DFT results

Within LDA, NaScS2 [P-3m1] is found to have an energy of formation of -2.0 eV/atom.
Within r2SCAN, hexagonal BaCuP [P-6m2, No. 187] is found to have an energy of formation of -0.9 eV/atom.
Within PET-OMAD-S (machine-learned potential), monoclinic Y2IrGa3 [Cm, No. 8] is found to have an energy of formation of -0.8 eV/atom.
Within HSE06, La2Ru4ZnGe3 [P-4m2] (remark: doubtful: it includes the strain energy of another functional's geometry) is found to have an energy of formation of -0.6 eV/atom.
Within SevenNet-0 (machine-learned potential), cubic La2InSi [Fm-3m, No. 225] is found to have an energy of formation of -0.5 eV/atom.
Within r2SCAN, Al5B2P2As5 [R3m] is found to have an energy of formation of -0.3 eV/atom.
Within PBEsol, Pb4CdSTe4 [R-3m] is found to have an energy of formation of -0.4 eV/atom.
monoclinic Ba2SrPd6Sn3 [C2/m, No. 12] was studied in PBEsol, where its energy of formation equals -0.7 eV/atom.
tetragonal PtNiSi2 [P4mm, No. 99] was studied in SevenNet-l3i5 (machine-learned potential) (remark: doubtful: it relaxed to a cell whose proportions differ from the given one's by over 8%), where its energy of formation equals -0.5 eV/atom.
Within PBEsol, cubic LuNi4Au [F-43m, No. 216] is found to have an energy of formation of -0.4 eV/atom.
Within PET-OMat-S (machine-learned potential), TaCo2 [Cmmm] is found to have an energy of formation of -0.2 eV/atom.
Within r2SCAN, trigonal BaMnWO6 [P312, No. 149] is found to have an energy of formation of -2.5 eV/atom.
Within WC, tetragonal TiNiRu5 [P4/mmm, No. 123] (remark: doubtful: it includes the strain energy of another functional's geometry) is found to have an energy of formation of 0.2 eV/atom.
Within LDA, cubic TiIrAgGa [F-43m, No. 216] is found to have an energy of formation of -0.4 eV/atom.
Within PET-MAD-S 1.6 (machine-learned potential), monoclinic Cu5Au [C2/m, No. 12] is found to have an energy of formation of 0.0 eV/atom.
hexagonal NbMoCN [P-6m2, No. 187] was studied in r2SCAN, where its energy of formation equals -0.5 eV/atom.
cubic MgTi2Ir [Fm-3m, No. 225] was studied in PET-OMAD-S (machine-learned potential), where its energy of formation equals -0.4 eV/atom.
Within r2SCAN, tetragonal Ti2InSb3 [P-4m2, No. 115] is found to have an energy of formation of -0.3 eV/atom.
Within r2SCAN, hexagonal Ba3As2Bi [P-62m, No. 189] is found to have an energy of formation of -1.2 eV/atom.
tetragonal Ta2W2Re [I4mm, No. 107] was studied in PBEsol, where its energy of formation equals -0.2 eV/atom.
trigonal Zn6SeTe5 [P3m1, No. 156] was studied in r2SCAN, where its energy of formation equals -0.6 eV/atom.
cubic TaMn [Pm-3m, No. 221] was studied in PBEsol, where its energy of formation equals -0.3 eV/atom.
Ba2Lu2O5 [Ima2] was studied in PBEsol, where its energy of formation equals -3.2 eV/atom.
Within RPA@r²SCAN, cubic W3Rh [Pm-3m, No. 221] is found to have an energy of formation of 0.2 eV/atom.
orthorhombic CuAsS [Pmn2_1, No. 31] was studied in r²SCAN+rVV10, where its energy of formation equals -0.2 eV/atom. Experiment gives CuAsS (Pnma) a formation enthalpy of -64.3 kJ/mol (at 298 K, by electromotive force measurements).
Within r2SCAN, triclinic SrAs2Se2S2 [P1, No. 1] is found to have an energy of formation of -0.8 eV/atom.
cubic ZrCuPdAl [F-43m, No. 216] was studied in HSE06 (remark: doubtful: it includes the strain energy of another functional's geometry), where its energy of formation equals -0.7 eV/atom.
Within optB88-vdW, monoclinic Pb4SSe2Te [P2/m, No. 10] is found to have an energy of formation of -0.6 eV/atom.
tetragonal In4AsPSb2 [I-4, No. 82] was studied in MACE-MPA-0 (machine-learned potential), where its energy of formation equals -0.2 eV/atom.
monoclinic Ta2NbCN2 [Pm, No. 6] was studied in HSE06, where its energy of formation equals -1.0 eV/atom.
Within r²SCAN+D3(BJ)-ATM, orthorhombic lanthana [Pnma, No. 62] is found to have an energy of formation of -3.7 eV/atom. In the lab, La2O3 (A-type (hexagonal), P-3m1) shows a formation enthalpy of -1793 kJ/mol (298.15 K, combustion calorimetry).
Within LDA, rhombohedral Ta3WO6 [R3, No. 146] (remark: doubtful: it includes the strain energy of another functional's geometry) is found to have an energy of formation of -2.3 eV/atom.